Calculated properties

HLE16 run on Rb₂PtSe₂ (No. 71) finished: average high-frequency dielectric constant = 4.862, directionally averaged long-wavelength refractive index = 2.205
DFT (r2SCAN) run on Ba₃Mg₃Sb₂AsH₃ (No. 146) finished: average high-frequency dielectric constant = 7.582, directionally averaged long-wavelength refractive index = 2.753, double refraction (ne − no) = -0.140
DFT-PBEsol run on CsAlC2S2O4 (P-1) finished: average high-frequency dielectric constant = 3.294, directionally averaged long-wavelength refractive index = 1.815
AK13 run on Cs2ThCl5I (I4mm) finished: average high-frequency dielectric constant = 2.466, directionally averaged long-wavelength refractive index = 1.571, double refraction (ne − no) = 0.028
r2SCAN+D3(BJ) run on CaAl4As4Se (R3m) finished: average high-frequency dielectric constant = 7.487, directionally averaged long-wavelength refractive index = 2.736
N12 run on NaScBi2O6 (R3), +3% biaxial strain in the (0001) plane (remark: doubtful) finished: average high-frequency dielectric constant = 6.939, directionally averaged long-wavelength refractive index = 2.634
DFT-PBEsol run on In₃Ga₂Al₂P₇ (No. 119) (remark: doubtful) finished: average high-frequency dielectric constant = 10.19, directionally averaged long-wavelength refractive index = 3.192
r2SCAN+D3(BJ) run on KBa₂BiO₅ (No. 71), -3% biaxial strain in the (010) plane, other dimensions held finished: average high-frequency dielectric constant = 3.901, directionally averaged long-wavelength refractive index = 1.975
DFT-PBEsol run on Cs₃NaTe (No. 221) (remark: doubtful) finished: average high-frequency dielectric constant = 7.887, directionally averaged long-wavelength refractive index = 2.808
DFT-PBEsol run on ScAgMo2O8 (I-4m2), at 7.5 GPa (remark: doubtful) finished: average high-frequency dielectric constant = 5.361, directionally averaged long-wavelength refractive index = 2.315
DFT-PBEsol run on ZnIr₂Te₄ (No. 227) (remark: doubtful) finished: average high-frequency dielectric constant = 17.96, average κL at 300 K = 11.51 W/(m·K), lattice thermal conductivity (κxx + κyy + κzz)/3 at 300 K with one isotope per element = 11.73 W/(m·K), directionally averaged long-wavelength refractive index = 4.237
DFT (r2SCAN) run on NaAgCaPbCl₆ (No. 146) finished: average high-frequency dielectric constant = 3.205, directionally averaged long-wavelength refractive index = 1.790, double refraction (ne − no) = -0.003
DFT (r2SCAN) run on Ca2Nb2O7 (C2/m) finished: average high-frequency dielectric constant = 3.367, directionally averaged long-wavelength refractive index = 1.835 [measured: Ca2Nb2O7 (P21): refractive index = 2.17 (single crystal, greatest principal value)]
GAM run on Cs₂ScAlTe₄ (No. 5) finished: average high-frequency dielectric constant = 4.730, directionally averaged long-wavelength refractive index = 2.175
DFT (LDA) run on cubic BaZrO3 (Pm-3m) finished: average high-frequency dielectric constant = 4.922, directionally averaged long-wavelength refractive index = 2.219, double refraction (ne − no) = 0.000 [measured: electronic permittivity = 4]
r2SCAN+D3(BJ) run on BaZn₂O₃ (No. 71) finished: average high-frequency dielectric constant = 4.366, directionally averaged long-wavelength refractive index = 2.090
r2SCAN+D3(BJ) run on MgZn₇O₈ (No. 156), -1.5% biaxial strain in the (0001) plane finished: average high-frequency dielectric constant = 4.049, directionally averaged long-wavelength refractive index = 2.012
DFT (r2SCAN) run on CsIn4I5 (I4/m) finished: average high-frequency dielectric constant = 5.307, directionally averaged long-wavelength refractive index = 2.304
DFT (r2SCAN) run on KBO₂ (No. 122) finished: average high-frequency dielectric constant = 2.927, directionally averaged long-wavelength refractive index = 1.711, double refraction (ne − no) = -0.005 [measured: KBO2 (hexagonal, R-3c): refractive index = 1.45 (at 589 nm, along c)]
EV93 run on CsAlSe₂ (No. 40), on the lattice of CsAlTe2 finished: average high-frequency dielectric constant = 3.058, directionally averaged long-wavelength refractive index = 1.749
DFT-PBEsol run on Hf₃N₄ (No. 12), -0.75% biaxial strain in the (001) plane (remark: doubtful) finished: average high-frequency dielectric constant = 10.23, directionally averaged long-wavelength refractive index = 3.199
AK13 run on Cd₂Be₄SOTe₄ (No. 5) finished: average high-frequency dielectric constant = 6.180, directionally averaged long-wavelength refractive index = 2.486
DFT (LDA) run on Al₂BP₂As (No. 156) (remark: doubtful) finished: average high-frequency dielectric constant = 9.676, directionally averaged long-wavelength refractive index = 3.111
DFT-PBEsol run on MgZn₃Se₄ (No. 215), on the lattice of MgZn3S4 finished: average high-frequency dielectric constant = 6.508, directionally averaged long-wavelength refractive index = 2.551, double refraction (ne − no) = 0.000
DFT-PBEsol run on Li₂SnGeSe₄ (No. 8) finished: average high-frequency dielectric constant = 10.02, directionally averaged long-wavelength refractive index = 3.166
r2SCAN+D3(BJ)-ATM run on 15R-SiC, at 15 GPa finished: average high-frequency dielectric constant = 6.479, directionally averaged long-wavelength refractive index = 2.545, double refraction (ne − no) = 0.045 [measured: SiC (15-layer polytype, R3m): size of the birefringence = 0.0474 (doped, at 584 nm, interference fringes in a prism); SiC (15R, R3m) at ambient pressure: electronic permittivity = 6.52 (in the basal plane, 300 K), refractive index = 2.69 (at 589.5 nm, along c, 300 K)]
DFT-PBEsol run on LiHg₂BSe₄ (No. 82) (remark: doubtful) finished: average high-frequency dielectric constant = 9.629, directionally averaged long-wavelength refractive index = 3.103
DFT-PBEsol run on NaMg2Cd2P3 (R-3m) (remark: doubtful) finished: average high-frequency dielectric constant = 10.10, directionally averaged long-wavelength refractive index = 3.178
DFT-PBEsol run on Mg₅S₃Te₂ (No. 44) finished: average high-frequency dielectric constant = 4.964, directionally averaged long-wavelength refractive index = 2.228
DFT-PBEsol run on CsRb₃HFBr₂ (No. 6) finished: average high-frequency dielectric constant = 2.667, directionally averaged long-wavelength refractive index = 1.633
DFT-PBEsol run on CuIrSiS₄ (No. 74) (remark: doubtful) finished: average high-frequency dielectric constant = 11.20, average κL at 300 K = 20.23 W/(m·K), lattice thermal conductivity (κxx + κyy + κzz)/3 at 300 K with one isotope per element = 20.39 W/(m·K), directionally averaged long-wavelength refractive index = 3.347
DFT-PBEsol run on Cs₂TaOCl₅ (No. 107) finished: average high-frequency dielectric constant = 2.981, directionally averaged long-wavelength refractive index = 1.726, double refraction (ne − no) = -0.057, lowest zone-centre optic mode frequency (negative when imaginary) = 13.01 1/cm